crystal	symmetry	system	method	remark	result	experiment
tetragonal CaPdAl6	P4/mmm, No. 123	-	PET-OMAD-S (machine-learned potential)	-	elastic constant C44 45.75 GPa; Poisson's ratio (Hill average) 0.275; longitudinal speed of sound in a polycrystal 6.095 km/s; transverse speed of sound in a polycrystal 3.398 km/s; elastic Debye temperature 421.4 K	-
orthorhombic C4H10NO5Re	Pca21, No. 29	at 1 GPa	r2SCAN+D3(BJ)	doubtful	mean electron effective mass 8.14 electron masses	-
tetragonal ScAsS4	I-4, No. 82	-	DFT-r2SCAN	-	mean electron effective mass 1.02 electron masses	-
scheelite-type CaMoO4	-	-	vdW-DF3-opt1	-	elastic constant C33 133.1 GPa; elastic constant C44 35.94 GPa; Poisson's ratio (Hill average) 0.303; longitudinal speed of sound in a polycrystal 5.656 km/s; transverse speed of sound in a polycrystal 3.005 km/s; elastic Debye temperature 428.1 K	C33 = 126 GPa (single crystal, 293 K), C44 = 36.9 GPa (single crystal, 293 K), Poisson's ratio = 0.291 (293 K, Hill average from single-crystal elastic constants), longitudinal speed of sound = 5.601 km/s (tetragonal, single crystal, 298 K, Hill average of single-crystal constants, adiabatic, ultrasonic pulse), transverse speed of sound = 3.066 km/s (tetragonal, single crystal, 298 K, Hill average of single-crystal constants, adiabatic, ultrasonic pulse), Debye temperature = 432.8 K (298 K, from elastic constants, Hill average from single-crystal elastic constants, ultrasonic pulse)
monoclinic Zr3PdSi3	C2/m, No. 12	+3% isotropic strain within the (001) plane	N12	-	density of states within about 0.4 eV of the Fermi level 0.482 states/eV per atom	-
monoclinic GdY3Sc4O12	Pm, No. 6	-	DFT-r2SCAN	-	formation energy -3.85 eV per atom	-
rhombohedral RbIn2TiCl6	R3, No. 146	-0.75% isotropic strain within the (0001) plane	DFT-PBEsol	-	calculated band gap 0.00 eV	-
rhombohedral Ag3SnF7	R3m, No. 160	-	DFT-PBEsol	-	mean electron effective mass 0.44 electron masses	-
trigonal YGeTaO6	P312, No. 149	-3% isotropic strain within the (0001) plane	DFT-PBEsol	-	onset of strong absorption (10 per μm) 4.406 eV; reflectance at 589 nm 14.60 %; refractive index at 589 nm 2.236; extinction coefficient at 589 nm 0.000; refractive index at 193 nm 2.094; extinction coefficient at 193 nm 0.880	-
cubic IrGe	F-43m, No. 216	-	HSE12	-	longitudinal speed of sound in a polycrystal 3.857 km/s; transverse speed of sound in a polycrystal 1.110 km/s; elastic Debye temperature 137.9 K	IrGe (orthorhombic MnP-type, Pnma): Debye temperature = 158 K (ceramic, calorimetric, low-temperature specific heat fit below 6 K)
Cd2Mg5S4Se3	R3m	-	DFT-PBEsol	-	hole mass (harmonic mean over directions) 0.453 m_e	-
Ga2AlP2As	I4/mmm	-	DFT-PBEsol	-	bulk modulus 95 GPa	-
cubic Fe2CrMn	Fm-3m, No. 225	-	SOGGA11	-	lowest optical phonon at the zone centre (negative if imaginary) 193.4 cm⁻¹	-
cubic Xe	Fm-3m, No. 225	-	DFT (LDA)	-	Poisson's ratio (Hill average) 0.283	-
hexagonal ScCo5	P6/mmm, No. 191	-	DFT (LDA)	-	density of states within about 0.2 eV of the Fermi level 1.712 states/eV per atom; spin polarisation near the Fermi level -59.80 %; largest spin moment on one atom 1.339 μB	-
purple plague (AuAl2)	Fm-3m	+1% biaxial strain in the (111) plane	EAM (force field)	-	volume 19.3 Å³ per atom	unstrained AuAl2 (Fm-3m): volume = 18.00 Å³/atom (diffraction)
GaBiO4	Cmmm	-	DFT-r2SCAN	-	lattice constant a 6.567 Å; lattice constant b 6.696 Å; lattice constant c 3.228 Å; density 8.019 g/cm³; mean distance to the nearest neighbour 2.004 Å	-
ScYSe3	P21/m	on the lattice of ScBiSe3	DFT-PBEsol	-	elastic Debye temperature 215.8 K	-
monoclinic In2HfBr2I4	C2/m, No. 12	-3% isotropic strain within the (100) plane	DFT-HSE06	-	longest distance from Hf to its first shell of neighbours 2.840 Å; strain normal to the (100) plane 2.923 %	-
HfTiSiGe	P21/m	+0.8% biaxial strain in the (001) plane	DFT-PBEsol	-	volume 16.3 Å³ per atom	-
monoclinic SbAs	C2/c, No. 15	-	HSE06+D3(BJ)	doubtful: it includes the strain energy of another functional's geometry	formation energy 0.05 eV per atom	-
tetragonal LuScSi	I4/mmm, No. 139	-	DFT (LDA)	-	density of states within about 0.2 eV of the Fermi level 1.241 states/eV per atom	-
cubic ScSn2TaO6	Fm-3m, No. 225	-	MACE-MPA-0 (machine-learned potential)	-	formation energy -2.42 eV per atom	-
tetragonal Ca2Pd3AgIn4	P-4m2, No. 115	-	DFT-r2SCAN	-	density 7.108 g/cm³; mean distance to the nearest neighbour 2.807 Å; lattice constant a 4.336 Å; lattice constant c 12.01 Å; mean distance from the In site to its first shell of neighbours 2.733 Å	-